Computed values

Within GFN1-xTB (tight binding), WMoS2Se2 (space group Cm) (+1.6% uniaxial strain along [010]) is found to have an atomic volume of 18.3 Å³ per atom.
Within PBE+D3(BJ), SnPtS4 (space group P2/m) (+2% biaxial strain in the (001) plane) is found to have an atomic volume of 20.7 Å³ per atom.
Within DFT (PBEsol), ordered W0.5Mo0.5O3 (space group Cmmm) is found to have an atomic volume of 15.0 Å³ per atom.
Experiment gives unstrained BaTiO3 (P4mm) a volume of 12.85 Å³/atom (diffraction). tetragonal perovskite barium titanate (+1.5% biaxial strain in the (100) plane) was studied in DFT (PBE), where its atomic volume equals 13.6 Å³ per atom.